With r2SCAN, we obtain for GdPd6Tl (space group No. 225) a V/N of 16.9 Å³ per atom.

Calculations on aluminum difluoride (AlF2) (space group No. 38) (no spin) with r2SCAN yield a calculated direct band gap of 1.97 eV.

When P4S4 (C2/c) is measured, the volume is 23.57 Å³/atom (diffraction). Calculations on P4S4 (space group Cmc21) with r2SCAN+D4 yield a V/N of 25.9 Å³ per atom.

Calculations on rubidium hexafluoroantimonate (RbSbF6) (space group No. 148) with PBE0 yield a V/N of 17.7 Å³ per atom.